crystal, symmetry, system, measured, method, result
BeCd3Se2Te2, Pmm2, -, -, DFT (PBEsol), Hill shear modulus 17.94 GPa; VRH Young's modulus 48.14 GPa; Voigt-Reuss-Hill Poisson ratio ν_VRH 0.342; longitudinal wave speed c_L in a polycrystal 3.637 km/s; shear sound speed (polycrystalline) 1.782 km/s
K2CuAgHf2Se6, "Amm2, no. 38", same cell size and shape as K2CuAgHf2S6, -, HSE06 hybrid DFT, calculated energy band gap 0.9 eV
AgPS, "Pnma, no. 62", +1.5% [010]/[100] shear strain, -, WC, D(E) averaged from about 0.4 eV below to about 0.4 eV above E_F 0.068 states/eV per atom; strain-induced change in total energy -0.046 meV per atom; shear stress -0.013 GPa
CaC2, "P-1, no. 2", starting from P-1 structure 2, CaC2 (Pn-3m): volume = 15.68 Å³/atom (diffraction), DFT (PBEsol), volume 16 A^3/atom